- MgGeN2 [I-42d], (110) surface, 5.0 Å film: revTPSS calculated band gap E$_{g}$ 1.63 eV; vs measured: MgGeN2 (Pna21): band gap 4.28 eV (film, optical transmittance)
- LaCoBN(100) surface [P4/nmm, no. 129], film thickness 5.5 Å: r²SCAN surface formation energy 1.97 J m⁻²
- LaCu$_{2}$P$_{2}$(101) surface [I4/mmm, no. 139], film thickness 11.0 Å: r²SCAN+SOC surface formation energy 1.05 J m⁻²
- V$_{2}$MoFe [P4/mmm, no. 123]: r²SCAN+rVV10 D(E) averaged from about 0.4 eV below to about 0.4 eV above E$_{F}$ 0.698 states/eV per atom
- V$_{6}$CoRh [Pm$\bar{3}$, no. 200]: HSE D(E) averaged from about 0.4 eV below to about 0.4 eV above E$_{F}$ 0.553 states/eV per atom, VRH shear modulus G 125.7 GPa, modulus of elasticity (Hill average) 322.2 GPa, second-order elastic constant C$_{11}$ 472.2 GPa, second-order elastic constant C$_{12}$ 133.7 GPa, second-order elastic constant C$_{44}$ 102.8 GPa
- Ru3NiAl4 [Pmmm], Co substituting for Ni, 25% Co: HSE D(E) averaged from about 0.4 eV below to about 0.4 eV above E$_{F}$ 0.347 states/eV per atom
- Ca$_{2}$ZnNSb [P2$_{1}$/m, no. 11]: r²SCAN θ$_{D}$ from the mean sound velocity 340.8 K
- Nb$_{3}$Ni [Pm$\bar{3}$n, no. 223], neutral vacant Ni site (Va$_{Ni}$), cell size N$_{atoms}$ = 32: HSE D(E) averaged from about 0.4 eV below to about 0.4 eV above E$_{F}$ 0.830 states/eV per atom